Calculated properties

PoTeCl2 [C2/m, monoclinic] / PET-MAD-S 1.6+D3(BJ) (machine-learned potential) / formation energy -0.52 eV/atom
normal spinel dimagnesium titanate / DD-r²SCANH / theoretical smallest direct gap 7.668 eV
L12 FePd3 [Pm-3m], +3% biaxial strain in the (110) plane / PBEsol (remark: without LO-TO splitting) / highest zone-center phonon 234 cm-1
SnGe2S6 [Fdd2, orthorhombic] / GW (G0W0 from PBEsol) / theoretical smallest direct gap 3.740 eV
Sn5S2SeTe2 [C2/m, monoclinic] / PBEsol / lowest optical phonon at the zone centre (negative if imaginary) -26.52 cm⁻¹
NbCu2 [Immm], on the lattice of NbNi2 / SOGGA / density of states within about 0.2 eV of the Fermi level 0.623 states/eV per atom / mean Fermi velocity 3.791 10⁵ m/s
MnLiCl6 [C2/m, monoclinic] / r²SCAN+rVV10 / largest spin moment on one atom 2.938 μB
CaSrGe2Se4 [P2/m, monoclinic], +2.4% biaxial strain in the (001) plane / r2SCAN / energy relative to the unstrained cell 7.707 meV/atom / mean in-plane stress, positive in tension 1.944 GPa
In3AsS2Se4 [Cm, monoclinic], on the lattice of Sb3AsS2Se4 / rVV10 / lowest optical phonon at the zone centre (negative if imaginary) -89.85 cm⁻¹
Ca3AgMg2 [P4/mmm], on the lattice of Ca3AgIn2 / PBEsol / resistivity from phonons at 300 K (in the basal plane) 11.67 μΩ cm / resistivity from phonons at 300 K (along c) 13.77 μΩ cm / electron-phonon coupling constant λ 0.266 / electrons' mean free path at 300 K 10.49 nm
4Hb-tantalum disulphide, +1% biaxial strain in the (0001) plane, other dimensions held / r²SCAN+D3(BJ) (remark: without LO-TO splitting) / highest zone-center phonon 397 cm-1 [experiment: unstrained TaS2 (2H, P63/mmc): highest zone-centre phonon 404 cm⁻¹ (single crystal, 300 K, Raman spectroscopy)]
ordered Cd0.5Zn0.5Te [Pmm2, orthorhombic], +2% biaxial strain in the (001) plane, other dimensions held / r2SCAN / theoretical smallest direct gap 1.227 eV
Sn4Sr2Sb3As [Cm, monoclinic] / r2SCAN (remark: doubtful: the gap is so narrow that the bands may be inverted) / electron effective mass 0.20 m_e
Pb6S5 [C2/m] / PBEsol / bulk modulus 45 GPa
Ta2P3 [P-6m2, hexagonal] / HSE12s / lowest optical phonon at the zone centre (negative if imaginary) 112.3 cm⁻¹
Pt2Sc2LaMg [C2/m, monoclinic] / r2SCAN / density of states within about 0.4 eV of the Fermi level 0.762 states/eV per atom
Pd3NiNb4Ta4 [I4mm, tetragonal], at 6 GPa / r²SCAN+SOC / volume 16.1 Å³/atom
In2V6N [Fm-3m, cubic] / WC / volume 13.6 Å³/atom
AsTeS2 [P1, triclinic] / HSE06+D3(BJ) / theoretical smallest direct gap 1.100 eV
InCu2Ba [Pmma, orthorhombic] / SevenNet-l3i5 (machine-learned potential) / elastic Debye temperature 172.3 K
ordered Sc0.75Al0.25N [Pm-3m, cubic], at 2 GPa / HSE06 / volume 10.6 Å³/atom
SnCaSr2Te2Se2 [P2/m, monoclinic] / PBEsol / mean electronic relative permittivity 7.931 / long-wavelength refractive index (mean over directions) 2.816
Fe6SiGe2 [P-62m, hexagonal] / MACE-MPA-0 (machine-learned potential) (remark: without LO-TO splitting) / highest zone-center phonon 329 cm-1
RbNaZn2As2 [P-3m1] / PBE0 / theoretical smallest direct gap 1.863 eV